Calculated properties

Calculations on CrRu₃ in Pm3̄m (+2.4% strain along [001], no Poisson relaxation) with r²SCAN yield a calculated band gap of 0.0 eV.

With r2SCAN+D3(BJ)-ATM, we obtain for C16H10O4S10 in P-1 (at 2 GPa) (remark: doubtful: the cell isn't fully relaxed) a calculated band gap of 0.6 eV.

Calculations on Fe₃O₄ in Cmcm with optPBE-vdW (remark: not the ground state) yield a calculated band gap of 0.0 eV.

Calculations on MoMnRuZn in F4̄3m with TM yield a calculated band gap of 0.0 eV.

With HSE06, we obtain for Hf₃ZrNi₄Ga₂Sb₂ in C2 (uniaxial strain ∥ [001]: -1.2%) a calculated band gap of 0.6 eV.

With TASK, we obtain for Rn in Im3̄m a calculated band gap of 8.5 eV.

Calculations on MoSiO₂ in P3m1 (under 1 GPa pressure) with optB88-vdW yield a calculated band gap of 0.0 eV.

Calculations on MgAgScSe₃ in Cm (lattice parameters set to MgAgGaSe₃ values) with rSCAN yield a calculated band gap of 1.8 eV.

With r²SCAN, we obtain for kesterite Cu2ZnSnSe4 in I-4 (+1.5% biaxial strain in the (110) plane) (remark: doubtful: the gap is so narrow that the bands may be crossed or inverted) a calculated band gap of 0.0 eV. In the lab, unstrained Cu2ZnSnSe4 (I-4) shows a band gap of 1.04 eV.

With PBEsol+D3(BJ), we obtain for C₈O₄Te₂ in Pnnm ((001) plane strained biaxially by +3%) a calculated band gap of 1.1 eV.

With evGW0@r2SCAN, we obtain for MgAgAlSe₃ in Cm (uniaxial strain ∥ [010]: -3%) a calculated band gap of 2.3 eV.

Calculations on In₃Ga₂P₂As₃ in Imm2 (-3.6% biaxial strain parallel to (010), zero out-of-plane strain) with PBEsol yield a calculated band gap of 0.4 eV.

Calculations on In₃GaP₂As₂ in Amm2 with HSE06 yield a calculated band gap of 0.8 eV.

With r²SCAN, we obtain for Ba₂LaTaO₆ in R3̄ ((112̄0) plane strained biaxially by -1%) (remark: doubtful: the cells may differ in a second way, such as a distortion that only some of them made, so their differences needn't come from the stated change) a calculated band gap of 4.1 eV.

Calculations on anti-rutile Ti₂N (uniaxial strain ∥ [001]: -3%) with AM05 yield a calculated band gap of 0.0 eV.

Calculations on Zr4Ir2Co in R-3m (+1% biaxial strain in the (0001) plane) with PBEsol+DMFT yield a calculated band gap of 0.0 eV.

Calculations on Li2TiCl6 in P-31m with CAM-B3LYP yield a calculated band gap of 6.7 eV.

With HSE06, we obtain for Pt₆Te₅S in R32 a calculated band gap of 0.0 eV.

Calculations on SrIr₂In₉ in P6/mmm ((112̄0) plane strained biaxially by +1.2%) with LDA yield a calculated band gap of 0.0 eV.

Calculations on AlB₄N₅ in I4̄ (uniaxial strain ∥ [001]: -1.5%) with DD-r2SCANH yield a calculated band gap of 6.1 eV.

With LDA, we obtain for Sn₂HfSe₅S in Cm a calculated band gap of 0.2 eV.

With rev-vdW-DF2, we obtain for A15 V3Sn in Pm-3n (-0.5% biaxial strain in the (111) plane) a calculated band gap of 0.0 eV. Measurements on unstrained V3Sn (Pm-3n) find a band gap of 0 eV (a metal, no gap).

Calculations on C₁₀H₈N₂ in P2₁/c with r2SCAN+D3(BJ) yield a calculated band gap of 3.4 eV.

Calculations on Y₃Sc₃Al₂N₈ in R3m with r²SCAN yield a calculated band gap of 0.5 eV.